Simulation summary

crystal & space group & system & experimental value & method & remark & result \\
\hline
tetragonal ordered GaP0.5As0.5 & P-4m2 & - & - & PET-MAD-S 1.6 (machine-learned potential) & - & Voigt–Reuss–Hill shear modulus 44.94 GPa; Hill-averaged Young's modulus 111.0 GPa; C11 138.3 GPa; C12 22.40 GPa; C13 49.36 GPa; C33 110.6 GPa \\
orthorhombic ordered WS0.5Se1.5 & Pmn21 & applied [100]–[010] shear of +1.8% & - & HSE06@PBE & - & computed smallest valence-to-conduction band gap at the same k-point 1.663 eV \\
tetragonal B3AlP4 & P-4m2 & - & - & WC & - & average volume per atom 13.5 Å³ per atom \\
orthorhombic Sn2SiGeO8 & Immm & (001)-plane biaxial strain: +2% & - & DFT-PBE & - & average electron effective mass 0.17 m_e \\
tetragonal AlRuLa2O6 & P4/mmm & - & - & DFT-PBEsol & - & density of electronic states g(E) within roughly 0.2 eV on either side of the Fermi level 0.347 states/eV per atom; spin polarization P close to the Fermi level -7.61 %; maximum atom-resolved spin moment 0.217 μB \\
monoclinic PdPt7GeSi7 & Pm & -0.75% strain applied along the [001] axis & - & SevenNet-0 (machine-learned potential) & - & elastic strain energy 0.223 meV per atom; uniaxial normal stress (compression negative) -0.566 GPa \\
orthorhombic ordered Ge0.25Si0.75O2 & Cmmm & applied [010]–[001] shear of +1.12% & - & DFT-PBE & - & computed Eg 3.91 eV \\
orthorhombic MoSnO5 & Amm2 & - & - & DFT-r2SCAN & doubtful: it includes the strain energy of another functional's geometry & E_form -1.78 eV per atom \\
rhombohedral AuLi2 & R3m & - & - & DFT-PBE & - & E_form -0.27 eV per atom \\
cubic ordered Sc0.75In0.25N & Pm-3m & - & - & DFT-PBE & - & hole conductivity effective mass (directional harmonic mean) 0.561 m_e \\
monoclinic Al2InLuO6 & Cm & - & - & MACE-MPA-0+D3(BJ) (machine-learned potential) & without LO-TO splitting & maximum zone-center phonon frequency (no LO-TO splitting) 772 cm^-1 \\
trigonal HfNbS4 & P-3m1 & - & - & DFT (LDA) & - & average volume per atom 18.9 Å³ per atom \\
hexagonal CaCsBr3 & P63/mmc & - & - & DFT-r2SCAN & - & hole conductivity effective mass (directional harmonic mean) 1.590 m_e \\
ferroelectric NbLiO3 & - & relaxed from R3c & density = 4.64 g/cm³ (trigonal 3m, single crystal), a = 5.138, c = 13.848 Å (rhombohedral perovskite) & DFT-PBEsol & - & calculated density 4.673 g/cm3; mean NN distance 1.917 Å; a 5.133 Å; unit-cell parameter c 13.81 Å; minimum Nb–neighbor distance d_min 1.884 Å \\
tetragonal CdAgHf2 & P4mm & (001)-plane biaxial strain: -1.5% & - & DFT-PBE & - & computed Eg 0.00 eV \\
A-Gd2O3 & - & -1.5% strain applied along the [1-100] axis & unstrained Gd2O3 (Ia-3): highest zone-centre phonon = 569 cm⁻¹ (powder, Raman) & rigid-ion Morse (force field) & without LO-TO splitting & maximum zone-center phonon frequency (no LO-TO splitting) 494 cm^-1 \\